{"compound": "zinc aluminate", "space_group": "P-42m, tetragonal", "method": "MACE-MPA-0 (machine-learned potential)", "remark": "without LO-TO splitting", "top optical phonon [cm-1]": 692, "experiment": "ZnAl2O4 (Fd-3m): highest zone-centre phonon 758 cm⁻¹ (single crystal, Raman)"}
{"compound": "NiCo8Ir2", "space_group": "C2/m, monoclinic", "method": "PET-OMat-S (machine-learned potential)", "remark": "without LO-TO splitting", "top optical phonon [cm-1]": 250}
{"compound": "Cu8Co", "space_group": "I4/mmm, tetragonal", "method": "PET-OMat-S (machine-learned potential)", "remark": "without LO-TO splitting", "top optical phonon [cm-1]": 229}
{"compound": "ScGaTa2O8", "space_group": "Cm", "method": "MACE-MPA-0 (machine-learned potential)", "remark": "without LO-TO splitting", "top optical phonon [cm-1]": 854}
{"compound": "Al2NiSe4", "space_group": "C2/m, monoclinic", "method": "SevenNet-l3i5 (machine-learned potential)", "remark": "not the ground state; without LO-TO splitting", "top optical phonon [cm-1]": 311}
{"compound": "carbon ditelluride", "space_group": "Pbcn, orthorhombic", "system": "0.5 GPa", "method": "rVV10", "remark": "without LO-TO splitting", "top optical phonon [cm-1]": 1058}
{"compound": "InCuCo4", "space_group": "F-43m, cubic", "method": "DFT (PBEsol)", "remark": "without LO-TO splitting", "top optical phonon [cm-1]": 385}
{"compound": "InHgAsSe", "space_group": "R3m, rhombohedral", "method": "DFT (PBEsol)", "remark": "without LO-TO splitting", "top optical phonon [cm-1]": 215}
{"compound": "Ta9Ir", "space_group": "C2/m", "method": "PET-OMat-S (machine-learned potential)", "remark": "without LO-TO splitting", "top optical phonon [cm-1]": 174}
{"compound": "PtIrMnTi", "space_group": "Pmmm, orthorhombic", "method": "DFT (r2SCAN)", "remark": "doubtful; without LO-TO splitting", "top optical phonon [cm-1]": 263}
{"compound": "LuZnGe", "space_group": "P63/mmc", "method": "rev-vdW-DF2", "remark": "without LO-TO splitting", "top optical phonon [cm-1]": 250}
{"compound": "Sn4Ag2Pt", "space_group": "C2/m, monoclinic", "method": "DFT (PBEsol)", "remark": "without LO-TO splitting", "top optical phonon [cm-1]": 179}
{"compound": "Ni3Pt2Mo3Mn2", "space_group": "P4/mmm, tetragonal", "method": "DFT (PBEsol)", "remark": "without LO-TO splitting", "top optical phonon [cm-1]": 258}
{"compound": "YScRh2Te2", "space_group": "P-4m2", "method": "DFT (PBEsol)", "remark": "without LO-TO splitting", "top optical phonon [cm-1]": 229}
{"compound": "NiCaO3", "space_group": "Pm-3m, cubic", "method": "hybrid DFT (HSE06)", "remark": "doubtful; without LO-TO splitting", "top optical phonon [cm-1]": 572}
{"compound": "Na4SeO5", "space_group": "I4, tetragonal", "method": "DFT (PBEsol)", "remark": "without LO-TO splitting", "top optical phonon [cm-1]": 726}
{"compound": "yttrium heptatantalate", "space_group": "P-6c2, hexagonal", "method": "DFT (r2SCAN)", "remark": "without LO-TO splitting", "top optical phonon [cm-1]": 992}
{"compound": "CrRbTe2O8", "space_group": "P-3, trigonal", "method": "PET-OMat-S (machine-learned potential)", "remark": "without LO-TO splitting", "top optical phonon [cm-1]": 824}
{"compound": "U2Nb", "space_group": "P6/mmm", "method": "DFT (r2SCAN)", "remark": "without LO-TO splitting", "top optical phonon [cm-1]": 191}
{"compound": "SnAgAu4", "space_group": "C2/m, monoclinic", "method": "PET-MAD-S 1.6 (machine-learned potential)", "remark": "without LO-TO splitting", "top optical phonon [cm-1]": 138}
{"compound": "SrCsH3", "space_group": "Pm-3m, cubic", "system": "+2% axial strain along [001] at fixed cross-section", "method": "PET-OMat-S (machine-learned potential)", "remark": "without LO-TO splitting", "top optical phonon [cm-1]": 985}
{"compound": "Cu2CaSe2", "space_group": "P-3m1, trigonal", "method": "DFT (PBEsol)", "remark": "without LO-TO splitting", "top optical phonon [cm-1]": 216}
{"compound": "VSi4C5", "space_group": "R3m, rhombohedral", "method": "MACE-MPA-0 (machine-learned potential)", "remark": "without LO-TO splitting", "top optical phonon [cm-1]": 830}
{"compound": "Cd2BaP2", "space_group": "P-3m1, trigonal", "system": "biaxially strained by -1.5% in the (11-20) plane", "method": "DFT (PBEsol)", "remark": "without LO-TO splitting", "top optical phonon [cm-1]": 267, "experiment": "unstrained Cd2BaP2 (P-3m1): highest zone-centre phonon 262 cm⁻¹ (powder, Raman)"}